Pb4GeTe5 (I4/mmm) by HSE06 → formation enthalpy -0.3 eV atom⁻¹
Zn5S2Se2Te (R3m), -1.5% isotropic strain within the (10-10) plane by r2SCAN (remark: without LO-TO splitting) → highest optical phonon frequency at Γ 339 cm^-1
CuNa4KO2Se (P4/mmm) by HSE06 → computed direct band gap 2.960 eV
KNa2VSe4 (I-42m) by r2SCAN → lattice constant a 7.460 Å, unit-cell parameter c 8.455 Å, density ρ 3.189 g/cc, ⟨dNN⟩ 2.581 Å, average bond length from Na to its 4 closest atoms 2.866 Å
VCsCl6 (C2/m) by r2SCAN (remark: doubtful) → reciprocal of the direction-averaged inverse hole effective mass 2.161 m0
KSrRhF6 (P312), +0.5% biaxial strain in the (11-20) plane by HSE06 → computed direct band gap 4.537 eV
CuCs3F6 (P-1) by r²SCAN+D3(BJ)-ATM (remark: doubtful) → electron effective mass m* 2.23 m0
Ta3Mo (Immm) by HSE06 → D(E) averaged from about 0.2 eV below to about 0.2 eV above EF 0.735 states/eV per atom, avg. Fermi velocity vF 5.340 10⁵ m/s
PtTiSi (F-43m) by PBEsol → cell volume per atom 17 Å³ per atom
geikielite (MgTiO3) (R-3), -3% uniaxial strain along [0001] by PET-MAD-S 1.6 (machine-learned potential) → cell volume per atom 10 Å³ per atom; vs measured: unstrained MgTiO3 (R-3): volume 10.25 Å³/atom (diffraction)
Mo5Sc (C2/m) by PBEsol → D(E) averaged from about 0.2 eV below to about 0.2 eV above EF 0.677 states/eV per atom, arithmetic mean of the Voigt and Reuss shear moduli 96.26 GPa, Young's modulus E in the Hill approximation 251.5 GPa, Poisson's ratio νH in the Hill approximation 0.306, longitudinal sound speed in the polycrystalline material 6.136 km/s, polycrystalline shear wave velocity 3.242 km/s
MgCs2I2Cl2 (I4/mmm) by EV93 → electron effective mass m* 0.48 m0
Si2Se3O (C2) by GW (G₀W₀@r²SCAN) → computed band gap Eg 4.2 eV
In4NAs3 (Amm2), -2.25% isotropic strain within the (001) plane by HSE06 (remark: without LO-TO splitting) → highest optical phonon frequency at Γ 452 cm^-1
tetragonal YC2 (I4/mmm), +1% biaxial strain in the (001) plane by SOGGA → lowest zone-centre optic mode frequency (negative when imaginary) 329.9 cm^-1
VAl2AsO8 (F-43m) by r2SCAN → formation enthalpy -2.3 eV atom⁻¹
MgScCu4 (F-43m) by r²SCAN+D3(BJ)-ATM+SOC → cell volume per atom 14 Å³ per atom
AgIn2AsS2 (I-4m2) by SOGGA11 → lowest zone-centre optic mode frequency (negative when imaginary) 39.20 cm^-1
Na2SnGeTe4 (Fmm2) by PBEsol → lowest zone-centre optic mode frequency (negative when imaginary) 14.22 cm^-1
MnN (I4/mmm) by PBEsol → computed band gap Eg 0.0 eV
TiMoSiGe3 (C2), under biaxial strain of -2.25% in the (010) plane, other dimensions fixed by PET-MAD-S 1.6 (machine-learned potential) → ΔE vs. the undeformed cell 21.28 meV/atom, average in-plane stress (tensile positive) -10.84 GPa
CGeSi6 (Amm2) by HSE06 (remark: doubtful: it includes the strain energy of another functional's geometry) → formation enthalpy 0.2 eV atom⁻¹
Sn2Pb3Se6 (C2) by PBEsol → cell volume per atom 29 Å³ per atom
Gd3ScO (Pm-3m), +2.4% biaxial strain in the (001) plane, other dimensions held by MACE-MPA-0 (machine-learned potential) (remark: not the ground state; without LO-TO splitting) → highest optical phonon frequency at Γ 307 cm^-1
GaAl3GeSb2Te (Cm) by HSE06 → highest Γ-point phonon frequency of the simulation cell 361.0 cm^-1, alloy formation enthalpy from the I-42m parent compounds Ga4GeSb2Te and Al4GeSb2Te 0.954 meV/atom
AgRbS (P-6m2) by r2SCAN → reciprocal of the direction-averaged inverse hole effective mass 0.393 m0
CaLaN4 (C2), on the lattice of SrLaN4 by r2SCAN → EPC constant λ 0.550, mean free path le of conduction electrons at 300 K 4.018 nm
L12 TaIr3 (Pm-3m), at 2 GPa by LDA → cell volume per atom 14 Å³ per atom; vs measured: TaIr3 (Pm-3m) at ambient pressure: volume 14.70 Å³/atom (diffraction)
MoNa2F5 (P4/mmm) by r2SCAN (remark: not the ground state) → formation enthalpy -2.6 eV atom⁻¹
In4GaN5 (Immm) by r2SCAN → electron effective mass m* 0.10 m0
MgBeSe2 (Cm) by PBEsol → reciprocal of the direction-averaged inverse hole effective mass 0.465 m0
ZnLaCa (I4mm) by PBEsol → lowest zone-centre optic mode frequency (negative when imaginary) 102.3 cm^-1, ρab (phonon-limited, 300 K) 45.35 uOhm cm, phonon-limited electrical resistivity ρc at 300 K 430.0 uOhm cm, EPC constant λ 0.439, mean free path le of conduction electrons at 300 K 3.561 nm